At the r2SCAN level, Ac2CuO4 (I4/mmm, #139) shows a mh (∥ ab) of 1.2 m_e and a m*h,∥c of 2.5 m_e.
At the r²SCAN+rVV10 level, Ba(OH)2·H2O (Pmc2_1, #26) shows a conduction-band mass along the layers of 0.51 m_e, a m*_DOS (electrons) of 0.51 m_e, a Nc at 300 K of 9.1e+18 per cm³, a CB1–CB2 separation of 1.00 eV, a mh* of 3.2 m_e and a hole mass mh along the layers of 2.2 m_e.
According to r2SCAN, Pd7Cu2 (P-31m) has an average net Bader charge per Pd atom of -0.08 e and an average net Bader charge per Cu atom of 0.28 e.
At the r²SCAN+rVV10 level, C18H24N2O4 (P-1, #2) shows a V/N of 8.5 Å³ per atom. In experiments on it, the volume is 9.02 Å³/atom (93 K, diffraction).
At the r²SCAN+rVV10 level, MgMn3Se4 (Pmn21) shows a C11 of 73.4 GPa, a C12 of 44.6 GPa, a C13 of 42.3 GPa, a C22 of 71.7 GPa, a C23 of 41.6 GPa and a C33 of 80.0 GPa.
According to r2SCAN, Y5Ga2Te (I4/mcm, #140) has a smallest gallium–gallium separation d_min of 2.81 Å, a nearest-neighbour bond length d(Y–Ga) of 3.04 Å and a nearest-neighbour bond length d(Y–Te) of 3.27 Å.
According to r²SCAN+U, KCu2H3Se2O10 (C2/m) has an average net Bader charge per K atom of 0.89 e, an average net Bader charge per Cu atom of 1.33 e, an average net Bader charge per H atom of 0.64 e, an average net Bader charge per Se atom of 2.98 e and an average net Bader charge per O atom of -1.14 e.
At the r2SCAN level, MgZr5In6 (C2/m) shows a lightness (L*) of 76, a CIELAB a* of 1, a CIE b* of 1 and a C*ab of 2.
At the r2SCAN level, Y2Cu3Ag (P4mm, #99) shows a V/N of 18.4 Å³ per atom.
At the r2SCAN level, BaCa2Au2 (I4/mmm) shows an abs. cross section per particle volume (small sphere in water, 400–700 nm) of 60 μm²/μm³ and an abs. cross section per particle volume (small sphere in water, 700–1350 nm) of 5.0 μm²/μm³.
At the r²SCAN+rVV10 level, SrGe2As2 (R-3m, #166) shows a band center ε_4p − EF of occupied As states of -3.40 eV.
At the r2SCAN level, Mg3RuRh2Sn3 (P-62m, #189) shows an ε2^inter(0.5 eV) of 63, an ε2^inter(0.75 eV) of 43, an ε2^inter(1 eV) of 30, an ε2^inter(1.25 eV) of 20, an ε2^inter(1.5 eV) of 17 and an ε2^inter(2 eV) of 15.
According to r²SCAN+rVV10 shifted to the HSE06 gap, CsSrGaS3 (Cmcm, #63) has a long-wavelength index of refraction of 2.02, an ε∞ of 4.08, a real part of the complex refractive index at 589 nm of 2.10, a long-wavelength birefringence of 0.047, a double refraction for 589 nm light of 0.063 and an Abbe value of 17.
At the r2SCAN level, Y4Ge2N (I4/mmm) (remark: metallic, and in good metals electrons carry most of the heat) shows a B/G of 1.68, a longitudinal speed of sound of 5.46 km s⁻¹, a transverse sound velocity of 3.14 km s⁻¹, an average elastic wave velocity vm of 3.49 km s⁻¹, a Debye temperature of 366 K and a minimum phonon thermal conductivity of 0.81 W m⁻¹ K⁻¹.
At the r2SCAN level, Na6AlF12 (R-3, #148) shows an avg. Bader vol. (Na) of 8.1 Å³, an avg. Bader vol. (Al) of 3.0 Å³ and an avg. Bader vol. (F) of 15.6 Å³.
According to r2SCAN, Mn8Ge2B3 (Pmmn, #59) has a V/N of 11.5 Å³ per atom.